* Ga2 In5 P7 in Imm2: GGA-PBEsol (remark: doubtful) total (electronic + ionic) dielectric constant 14.0
* H6 In1 Na1 Ru1 in P312: DFT-LDA total (electronic + ionic) dielectric constant 14.4
* Ge1 Mg1 O8 P2 in C2/m, +2% [001] uniaxial strain: r2SCAN+D3(BJ) total (electronic + ionic) dielectric constant 8.7
* Cd1 F6 Sr1 Zn1 in P312, under biaxial strain of +2% in the (0001) plane: GGA-PBEsol total (electronic + ionic) dielectric constant 8.3
* Ge1 In4 O14 Si3 in P1: GGA-PBEsol (remark: doubtful: the cell isn't fully relaxed) total (electronic + ionic) dielectric constant 10.9
* Rb3 S2 Se2 Ta1 in Fmm2: GGA-PBEsol total (electronic + ionic) dielectric constant 7.3
* Cl1 O2 Sb1 Sr1 in Cmcm: r2SCAN+D3(BJ)-ATM total (electronic + ionic) dielectric constant 11.0
* zinc-blende MgSe in F-43m, +1.5% biaxial strain in the (001) plane: DFT-LDA total (electronic + ionic) dielectric constant 7.2
* cubic cesium silver indium chloride, fixed Cs<sub>2</sub>AgBiCl<sub>6</sub> cell: GGA-PBEsol (remark: doubtful) total (electronic + ionic) dielectric constant 15.2
* Cs1 La1 O8 Se2 in P-3m1: r²SCAN total (electronic + ionic) dielectric constant 6.9
* Li1 N1 O1 Zr1 in P-6m2: GGA-PBEsol total (electronic + ionic) dielectric constant 22.3
* O6 Sc3 Y1 in R-3: r²SCAN total (electronic + ionic) dielectric constant 16.7
* Be1 Se1 Te1 Zn1 in R3m, +4.5% [1-100] uniaxial strain: GGA-PBEsol (remark: doubtful) total (electronic + ionic) dielectric constant 9.9
* tetragonal lanthanum niobate, +3% [001] uniaxial strain: GGA-PBEsol total (electronic + ionic) dielectric constant 17.8; vs lab value: unstrained LaNbO4 (C2/c): static permittivity 19.3 (powder, microwave dielectric measurement)
* Al1 Cl6 Cs2 K1 in Fm-3m: r²SCAN total (electronic + ionic) dielectric constant 6.8
* Ba1 Cl1 La1 O2 in P4mm: GGA-PBEsol total (electronic + ionic) dielectric constant 10.2